Calculated properties

Co3NiSi8 in C2/m (+1% biaxial strain in the (001) plane, other dimensions held) was studied in PBEsol, where its DOS within ~0.4 eV of EF equals 0.273 states/eV per atom, its elastic strain energy equals 3.173 meV/atom and its average in-plane stress (tensile positive) equals 4.074 GPa. Within PBEsol, Mo4WAs4P in Cm ((001) biaxial strain, ε = +1.6%) is found to have a lattice parameter a of 14.62 Å, a b-axis length of 3.345 Å, a lattice parameter c of 6.529 Å, a volumetric mass density of 9.414 g/cc, a ⟨dNN⟩ of 2.495 Å and a shortest P–neighbor distance in the first coordination shell of 2.442 Å. Within optB88-vdW, zirconium diphosphide in P6/mmm is found to have a DOS within ~0.2 eV of EF of 0.682 states/eV per atom. Within PW91, cubic strontium titanium oxide (pressure: 4.5 GPa) (remark: doubtful) is found to have a directionally averaged hole effective mass (harmonic mean) of 1.102 m_e. TiVSi in F-43m was studied in LDA, where its theoretical bandgap equals 0.0 eV. Within vdW-DF-cx, a sheet of SnCdS2 (on the lattice of SnCdSe2) (remark: doubtful) is found to have an IP of 5.9 eV. As2AlNP2 in P3m1 was studied in PBE, where its theoretical bandgap equals 0.0 eV. Within PBEsol, PbCu2O2 in C2/c (remark: doubtful) is found to have a directionally averaged hole effective mass (harmonic mean) of 1.343 m_e. MnSn2 in I4/mcm (-2.25% biaxial strain in the (100) plane, other dimensions held) was studied in WC, where its theoretical bandgap equals 0.0 eV. Within PBEsol, Al3NiAg in P3m1 is found to have a DOS within ~0.2 eV of EF of 0.197 states/eV per atom. Within RPBE, BaMgBiCl in P4/nmm is found to have a volume of 39 Å³ per atom. Within SCAN, ceria (cerium(IV) oxide) (remark: without LO-TO splitting) is found to have a highest Γ-point phonon frequency of 427 cm-1. Measurements on it find a highest zone-centre phonon of 465 cm⁻¹ (fluorite). Within optB88-vdW, TiRu2HfO8 in P4mm is found to have a theoretical direct band gap of 0.968 eV. PtSnS2Te2 in P2/m ((001) biaxial strain, ε = +1.5%) was studied in PBEsol (remark: doubtful), where its lattice parameter a equals 5.699 Å. Within PBEsol, AlIn3Sb4 in R3m ((0001) biaxial strain, ε = +3%) is found to have an ε⊥ (normal to the (0001) plane) of -1.717 %. chalcopyrite zinc germanium diarsenide (under uniaxial strain of -3% in the [001] direction) was studied in CHGNet 0.3.0 (machine-learned potential), where its volume equals 24 Å³ per atom. When unstrained ZnGeAs2 (I-42d) is measured, the volume is 22.40 Å³/atom (diffraction).